First-principles data

At the DFT (PBE) level, monoclinic CuAuRb<sub>2</sub>O<sub>2</sub> [C2/m, #12] shows a cell volume per atom of 27 Å³/atom.
At the DFT (PBE) level, cubic LiGa<sub>3</sub> [Pm-3m, #221] (-0.8% biaxial strain in the (111) plane) shows a cell volume per atom of 17 Å³/atom.
According to HSE06 hybrid DFT, SiC3 [P-4m2] (+3% biaxial strain in the (001) plane) has a calculated E<sub>g</sub>^dir of 2.658 eV.
According to DFT (PBEsol), trigonal GaSc<sub>2</sub>N<sub>3</sub> [P-3m1, #164] (-0.8% uniaxial strain along [11-20]) (remark: without LO-TO splitting) has a highest Γ-point phonon frequency of 651 1/cm.
At the DFT (PBE) level, δ-MoN [P63mc] (+2% biaxial strain in the (0001) plane) shows a lattice strain Δd/d<sub>0</sub> of the (0001) planes of -1.213 %.
According to MACE-MPA-0 (machine-learned potential), orthorhombic NiCo<sub>5</sub>Fe<sub>6</sub> [Pmmm, #47] (+1.6% uniaxial strain along [010]) has a cell volume per atom of 12 Å³/atom.
According to rVV10, monoclinic NiCdCl<sub>4</sub> [C2/m, #12] (+2.4% uniaxial strain along [010], other dimensions held) has a ⟨d<sub>NN</sub>⟩ of 2.487 Å, a minimum distance from Cl to its nearest neighbors of 2.428 Å and a first-shell Cl bond distance (max.) of 2.665 Å.
According to DFT (PBEsol), zinc-blende SiGe has a calculated E<sub>g</sub>^dir of 1.576 eV.
At the PBE+D3 level, wurtzite ZnS (-2.4% biaxial strain in the (11-20) plane) shows a calculated E<sub>g</sub>^dir of 2.542 eV. Experimentally, unstrained ZnS (2H, P63mc) has a band gap of 3.91 eV (2 K, gap at Gamma).
According to mBJ, ScCu2GaO4 [C2/m] (remark: doubtful) has a harmonic mean of the directional hole effective masses of 4.359 m0.
At the DFT (PBEsol) level, orthorhombic NiFeB<sub>2</sub> [Pmc2<sub>1</sub>, #26] shows a cell volume per atom of 8 Å³/atom.
At the MACE-MPA-0 (machine-learned potential) level, B2 AlCo (+1% uniaxial strain along [111]) (remark: without LO-TO splitting) shows a highest Γ-point phonon frequency of 290 1/cm.
At the r2SCAN meta-GGA level, alpha-Sn [Fd-3m, #227] shows a cell volume per atom of 35 Å³/atom. When it is measured, the volume is 34.19 Å³/atom (diffraction).
At the PBE+D3(BJ) level, monoclinic MoWTe<sub>4</sub> [Pm, #6] (+3% biaxial strain in the (001) plane, other dimensions held) shows a calculated band gap of 0.0 eV.
According to WC, monoclinic Zn<sub>7</sub>MgO<sub>8</sub> [Pm, #6] (-1.5% uniaxial strain along [001], other dimensions held) has a harmonic mean of the directional hole effective masses of 0.561 m0.
According to DFT (PBE), orthorhombic NiCoSi<sub>2</sub> [Pmn2<sub>1</sub>, #31] has a lattice parameter along the a axis of 3.159 Å, a unit cell dimension b of 5.221 Å, a c-axis length of 5.801 Å, a density of 6.033 g/cm³, a ⟨d<sub>NN</sub>⟩ of 2.278 Å and a minimum distance from Co to its nearest neighbors of 2.292 Å.